DFT results

Compound	Symmetry	Functional	Remark	Total magnetic moment per atom [μ_B/atom]	experiment
Fe4MnSiB2	I4/mcm	r2SCAN meta-GGA	-	1.4	Fe4MnSiB2 (alloy, tetragonal Cr5B3 type, I4/mcm): saturation moment per atom = 1.065 μB (5 K, SQUID magnetometry)
Na2Bi3Sc2TiOs3O18	P3	HSE06 hybrid DFT	-	0.0	-
Co2B6O12F3N	P3	r2SCAN+U+rVV10	the magnetic order is undecided	0.2	-
InTlK2O4	R-3m	r2SCAN meta-GGA	-	0.0	-